{"compound": "Nb2CN", "space_group": "P4/mmm", "method": "r²SCAN", "volume [Å³/atom]": 11.0}
{"compound": "Ru2CoNiAl4", "space_group": "Cmmm", "system": "-2% biaxial strain in the (001) plane", "method": "PBEsol", "volume [Å³/atom]": 12.1}
{"compound": "Ag3Au3Sb2", "space_group": "R3m", "system": "at a pressure of 8 GPa", "method": "PET-OMat-S (machine-learned potential)", "volume [Å³/atom]": 18.6}
{"compound": "Bi-IV", "system": "+0.8% (001) biaxial strain", "method": "PBEsol", "volume [Å³/atom]": 31.2, "observed": "unstrained Bi (R-3m): volume = 35.38 Å³/atom (diffraction)"}
{"compound": "Sn", "space_group": "Pm-3m", "method": "PBEsol", "volume [Å³/atom]": 28.4, "observed": "Sn (I41/amd): volume = 27.05 Å³/atom (diffraction)"}
{"compound": "HfTiTaN3", "space_group": "P3m1", "method": "WC", "volume [Å³/atom]": 10.5}
{"compound": "ScCdInO4", "space_group": "R3m", "system": "-2% (11-20) biaxial strain", "method": "PBE", "volume [Å³/atom]": 14.1}
{"compound": "ordered Ge0.5Si0.5S2", "space_group": "I-4", "system": "ε_[001] = +3%, uniaxial", "method": "PBE+D3", "volume [Å³/atom]": 22.9}